Simulation summary

With MS2, we obtain for the cristobalite silica(100) surface (space group P4<sub>1</sub>2<sub>1</sub>2) (d<sub>slab</sub> = 10.1 Å) a conduction band minimum below the vacuum level of 4.10 eV. Measurements on SiO2 (phase not stated) find an electron affinity of 0.9 eV.
With HSE06@PBE, we obtain for a sheet of Ga2TeSe (space group P63mc) (1 layer) (remark: doubtful) a conduction band minimum below the vacuum level of 3.83 eV.
With LDA, we obtain for the lithium thiogallate(11-20) surface (space group P3m1) (d<sub>slab</sub> = 15.2 Å) a conduction band minimum below the vacuum level of 4.56 eV.
With PBEsol, we obtain for the GeSiO<sub>4</sub>(110) surface (space group C222<sub>1</sub>) (d<sub>slab</sub> = 10.0 Å) a conduction band minimum below the vacuum level of 4.32 eV.
Calculations on a sheet of GaTe (space group R3m) (2 layers) with HSE06@PBE (remark: doubtful) yield a conduction band minimum below the vacuum level of 3.78 eV.
With vdW-DF-cx, we obtain for a two-dimensional (2D) nanosheet of BiSbSe<sub>2</sub>Te (space group C2/m) (1 ML) a conduction band minimum below the vacuum level of 4.75 eV.
With WC, we obtain for the CaHgF<sub>2</sub>I<sub>2</sub>(11-20) surface (space group R-3m) (d<sub>slab</sub> = 7.8 Å) a conduction band minimum below the vacuum level of 3.85 eV.
Calculations on the HZO(110) surface (space group I4<sub>1</sub>/a) (d<sub>slab</sub> = 7.1 Å) with PBE0@PBE yield a conduction band minimum below the vacuum level of 1.08 eV.
Calculations on the Pb<sub>2</sub>SeTe(001) surface (space group P-1) (d<sub>slab</sub> = 7.3 Å) with r2SCAN yield a conduction band minimum below the vacuum level of 3.74 eV.
Calculations on the (10-11) surface of Al2S3 (space group R-3c) (5.0 Å film) with PBEsol yield a conduction band minimum below the vacuum level of 4.26 eV.
Calculations on a neutral Mo vacancy in a sheet of MoS2 (under +1.5% of biaxial strain in its plane, 36-atom cell) with HSE06@PBE yield a conduction band minimum below the vacuum level of 5.27 eV.
Calculations on a two-dimensional (2D) nanosheet of gallium germanium telluride with PBE yield a conduction band minimum below the vacuum level of 3.79 eV.
Calculations on a (110) film of GaAlN2 (about 10 Å thick ({100} on the underlying cubic axes), with Y for the outermost Al) with HSE06@PBE yield a conduction band minimum below the vacuum level of 3.94 eV.
Calculations on the BaCP<sub>2</sub>(10-10) surface (space group R-3m) (d<sub>slab</sub> = 6.0 Å) with PBEsol yield a conduction band minimum below the vacuum level of 3.50 eV.
Calculations on the chalcopyrite zinc germanium phosphide(110) surface (d<sub>slab</sub> = 3.8 Å) with LDA yield a conduction band minimum below the vacuum level of 4.47 eV. Measurements on ZnGeP2 (I-42d) find an electron affinity of 3.58 eV.
Calculations on a two-dimensional (2D) nanosheet of 2H-tungsten disulfide (space group P6<sub>3</sub>/mmc) (5-layer slab) with HSE06@PBE yield a conduction band minimum below the vacuum level of 3.76 eV. As measured, WS2 (R3m) has an electron affinity of 3.62 eV (film, 1 layer, inverse photoemission with UPS).
With r2SCAN, we obtain for the InAlAsP(11-20) surface (space group P3m1) (d<sub>slab</sub> = 6.2 Å) a conduction band minimum below the vacuum level of 4.28 eV.
With PBE, we obtain for the anatase-type tin dioxide(110) surface (space group I4<sub>1</sub>/amd) (d<sub>slab</sub> = 7.1 Å) a conduction band minimum below the vacuum level of 4.91 eV. Experimentally, SnO2 (P42/mnm) has an electron affinity of 5 eV.
Calculations on a two-dimensional (2D) nanosheet of HfSSe (space group P3m1) (2-layer slab) with LDA (remark: doubtful) yield a conduction band minimum below the vacuum level of 5.30 eV.
With LDA, we obtain for a two-dimensional (2D) nanosheet of Sn<sub>2</sub>PtS<sub>3</sub>Se<sub>3</sub> (space group Cm) (1 ML) (remark: doubtful) a conduction band minimum below the vacuum level of 4.90 eV.
Calculations on a two-dimensional (2D) nanosheet of Hf<sub>2</sub>ZrS<sub>4</sub>Te<sub>2</sub> (space group C2/m) (1 ML) with PBE+D3(BJ) yield a conduction band minimum below the vacuum level of 5.05 eV.
With r2SCAN, we obtain for a sheet of MgCdCl4 (space group C2/m) (2 layers) a conduction band minimum below the vacuum level of 3.48 eV.
With PBEsol, we obtain for the antifluorite sodium oxide(111) surface (d<sub>slab</sub> = 19.2 Å) a conduction band minimum below the vacuum level of 1.39 eV.
With PBE, we obtain for the (001) surface of Ge (space group P43212) (8.9 Å film, hydrogen-capped) a conduction band minimum below the vacuum level of 3.82 eV.
Calculations on a (110) film of LiAlF4 (about 9 Å thick, with Br for the outermost F) with PBE yield a conduction band minimum below the vacuum level of 2.71 eV.
With TPSS, we obtain for the (100) surface of SiGe (space group Pmma) (15.8 Å film, hydrogen-capped) a conduction band minimum below the vacuum level of 3.66 eV.
With RPBE, we obtain for the (10-10) surface of wurtzite AlAs (space group P63mc) (10.3 Å film) (remark: doubtful: the k-points may have missed a band edge, or a crossing of bands) a conduction band minimum below the vacuum level of 3.65 eV. When AlAs (F-43m) is measured, the electron affinity is 3.5 eV (approximate value).
Calculations on a two-dimensional (2D) nanosheet of In<sub>4</sub>Te<sub>3</sub>S with r2SCAN+D3(BJ) (remark: doubtful) yield a conduction band minimum below the vacuum level of 4.20 eV.
Calculations on the Al<sub>3</sub>As<sub>2</sub>Sb(11-20) surface (space group P3m1) (d<sub>slab</sub> = 8.3 Å) with LDA yield a conduction band minimum below the vacuum level of 4.23 eV.
Calculations on the CsGaS<sub>2</sub>-mC16(001) surface (d<sub>slab</sub> = 11.1 Å) with PBE+D3(BJ) yield a conduction band minimum below the vacuum level of 2.58 eV.
With RPBE, we obtain for the (110) surface of sodium silver oxide NaAgO (space group F-43m) (d<sub>slab</sub> = 4.0 Å) a conduction band minimum below the vacuum level of 3.84 eV.
With r2SCAN+D3(BJ), we obtain for a two-dimensional (2D) nanosheet of BiSbSeTe<sub>2</sub> (space group R3m) (1 ML) (remark: doubtful) a conduction band minimum below the vacuum level of 4.26 eV.